Calculated properties

HSE06+BSE gives ZnSb₂O₆ (zinc antimonate) in C2/m (under 15 GPa) a refractive index at 589 nm with excitons of 2.089.
HSE06 gives Cd₃Be₂Se₄Te in R3m (+3% strain applied along the [0001] axis) a volume of 25.4 Å³/atom.
SevenNet-l3i5 (machine-learned potential) gives Mg₃VNi₄ in R3̄m (-2.4% strain applied along the [112̄0] axis) a volume of 13.5 Å³/atom.
HSE06 predicts that FeRuPtAu5 in Pmm2 has a magnetic moment of 0.75 μB/atom.
r2SCAN-L predicts that Ti₂CrRuN₄ in P6̄m2 has a formation energy of -0.74 eV/atom.
GGA-PBEsol gives Ag₂CrO₂ in P3̄m1 (120° magnetic spiral) a calculated band gap of 0.00 eV.
GGA-PBEsol predicts that AlAsSSe₃ in P1 has a formation energy of -0.31 eV/atom.
GGA-PBEsol gives Fe₃C₂ in Cmcm a density of 7.686 g/cm³, a mean distance to the nearest neighbour of 1.908 Å, a lattice constant a of 2.770 Å, a lattice constant b of 8.943 Å, a lattice constant c of 6.682 Å and a mean distance from the Fe site to its 4 nearest neighbours of 1.974 Å.
GGA-PBEsol gives Ru₆In₅Sn in Cmmm (-2% (001) biaxial strain) a density of states within about 0.4 eV of the Fermi level of 0.934 states/eV per atom, an energy relative to the unstrained cell of 10.25 meV/atom and a mean in-plane stress, positive in tension of -5.082 GPa.
PET-OMat-S (machine-learned potential) predicts that CoFe in C2/m (-1.5% biaxial strain in the (001) plane) has a volume of 9.9 Å³/atom. Experimentally, unstrained CoFe (Pm-3m) has a volume of 11.66 Å³/atom (diffraction).
GGA-PBEsol gives BaHfSb₂O₈ in C2/m (-0.75% (001) biaxial strain) an energy relative to the unstrained cell of 0.733 meV/atom and a mean in-plane stress, positive in tension of -0.707 GPa.
TM predicts that Ti₂CoNiSi₂ in R3m ((0001)-plane biaxial strain: +3%, cell clamped out of plane) (remark: doubtful: the average over energy may be far from the value at the Fermi level itself, and can even change the other way) has a density of states within about 0.2 eV of the Fermi level of 0.714 states/eV per atom.
PET-OMAD-S (machine-learned potential) gives Cd₃Be₂STe₄ in Cm ([010]–[100] shear strain: +4.5%) an energy relative to the unstrained cell of 2.607 meV/atom and a shear stress of 0.691 GPa.
GGA-PBEsol predicts that Ag₆SbNbS₈ in P4̄m2 has a formation energy of -0.20 eV/atom.
r2SCAN+rVV10 gives In2CO in R-3m (remark: doubtful: it includes the strain energy of another functional's geometry) a formation energy of -0.23 eV/atom.
GGA-PBEsol predicts that PtCo₄Ni₃ in Pmm2 (-1% (010) biaxial strain) has a density of states within about 0.2 eV of the Fermi level of 1.093 states/eV per atom, a spin polarisation near the Fermi level of -68.33 %, a largest spin moment on one atom of 1.762 μB, an energy relative to the unstrained cell of 2.121 meV/atom and a mean in-plane stress, positive in tension of -3.333 GPa.
GGA-PBEsol gives K₂TaNbO₆ in Cm (uniaxial ε_[001] = +2%, ε⊥ = 0) a static dielectric constant of 80.0. When KTa0.50Nb0.50O3 (alloy) is measured, the static permittivity is 290 (at 12.5 GHz, 350 nm film on R-plane sapphire, resonant cavity).
MS-PBEl gives MoCrIr₆ in P4/mmm (uniaxial ε_[100] = -4.5%, ε⊥ = 0) a calculated band gap of 0.00 eV.
G0W0+BSE predicts that tetragonal calcium titanate in I4/mcm (+1.6% strain applied along the [100] axis) has a binding energy of the lowest direct exciton of 0.479 eV and a refractive index at 589 nm with excitons of 2.440. In the lab, unstrained CaTiO3 (Pnma) shows a refractive index of 2.35 (at 589 nm).
PBEsol+DMFT predicts that Co4Mn3Fe in Im-3m has a calculated band gap of 0.00 eV.
DD-PBE0 gives NaSrGeNbO₆ in F4̄3m a calculated smallest direct gap of 5.051 eV.
GGA-PBEsol predicts that Sc3CoIn in P63/mmc (-1.6% uniaxial strain along [1-100]) has a density of states within about 0.2 eV of the Fermi level of 0.940 states/eV per atom, an energy relative to the unstrained cell of 1.482 meV/atom and a uniaxial stress, positive in tension of -1.395 GPa.
r²SCAN predicts that Sr₂Pt₃AuGa₄ in P4̄m2 (remark: doubtful) has a density of states within about 0.2 eV of the Fermi level of 0.469 states/eV per atom.
r2SCAN+D3(BJ)-ATM predicts that BaSrZrTaO6 in P4/nmm has a density of states within about 0.4 eV of the Fermi level of 0.195 states/eV per atom and an energy relative to the F-43m order of -4.379 meV/atom.